First-principles data

K₂BeSe₂ [Ibam, No. 72] / r²SCAN+rVV10 / E_form -1.2 eV per atom
KNaOsBr6 [P-31c] / r²SCAN+rVV10 / E_form -0.9 eV per atom
dicobalt phosphide (Co₂P) [Fm-3m, No. 225] / r2SCAN / E_form -0.5 eV per atom [experiment: Co2P (Pnma): formation enthalpy -196 kJ/mol (298 K)]
Ba₂Sr₂Cu [P4/mmm, No. 123] / r2SCAN / E_form 0.0 eV per atom
K₂RhO₃ [P6₃/mcm, No. 193] / r2SCAN / E_form -1.3 eV per atom
Hf₄Al₃C₆ [P6₃/mmc, No. 194] / r2SCAN / E_form -0.8 eV per atom
Ra₂PaF₁₁ [Ibam, No. 72] / r2SCAN / E_form -3.5 eV per atom
ordered TlI₀.₈Br₀.₂ [Immm, No. 71] / r²SCAN+rVV10 / E_form -0.7 eV per atom
Rb₄PrAc₃O₈ [R-3m, No. 166] / r2SCAN / E_form -2.7 eV per atom
Ru₂GaSn [P4/mmm, No. 123] / r2SCAN / E_form -0.2 eV per atom
Ni₁₂AgSb₃ [P4/mmm, No. 123] / r2SCAN / E_form 0.0 eV per atom
Ba₃Pt₂ [P-3m1, No. 164] / r2SCAN / E_form -0.7 eV per atom
La5YMg4 [P4/mmm] / r2SCAN / E_form -0.1 eV per atom
C₁₀H₈BrN [P2₁/c, No. 14] / r²SCAN+rVV10 / E_form 0.0 eV per atom
LaRh₅SbP₂ [P4/mmm, No. 123] / r2SCAN / E_form -0.9 eV per atom
copper indium sulfide (CuInS₂) [R3m, No. 160] / r2SCAN / E_form -0.6 eV per atom [experiment: CuInS2 (I-42d): formation enthalpy -221.7 kJ/mol]
CaPd4InSn2 [R-3m] / r2SCAN / E_form -0.6 eV per atom
C₂₀H₁₆MnN₆O₁₀ [P-1, No. 2] / r²SCAN+rVV10 / E_form -0.5 eV per atom
Ba₂Rh₂Sn₂N [C2/m, No. 12] / r2SCAN / E_form -0.7 eV per atom
Hf₄Co₇Si₆ [Im-3m, No. 229] / r2SCAN / E_form -0.7 eV per atom
C₈H₉NO₃ [P2₁, No. 4] / r²SCAN+rVV10 / E_form -0.3 eV per atom
Tl₂PbCl₈ [C2/m, No. 12] / r²SCAN+rVV10 / E_form -1.0 eV per atom
Zr₂PtIn [P4/mmm, No. 123] / r2SCAN / E_form -0.7 eV per atom
TlSrMnCl₆ [P-3, No. 147] / r²SCAN+U+rVV10 / E_form -1.7 eV per atom
Ag₂AsSe₅ [P1, No. 1] / r²SCAN+rVV10 / E_form 0.0 eV per atom
Ni3Pt [Cmcm] / r2SCAN / E_form 0.0 eV per atom
KNH₂SeO₃ [P2₁/c, No. 14] / r²SCAN+rVV10 / E_form -0.9 eV per atom
YAlH6 [R-3m] / r2SCAN / E_form -0.4 eV per atom
Sc₃Zr [P6₃/mmc, No. 194] / r2SCAN / E_form 0.0 eV per atom
V3Mn8Al [P3m1] / r2SCAN / E_form 0.0 eV per atom
Cu₅Au₂Zn [I4/mmm, No. 139] / r2SCAN / E_form 0.0 eV per atom
ordered Hf₀.₂₅Zr₀.₇₅N [Pm-3m, No. 221] / r2SCAN / E_form -1.9 eV per atom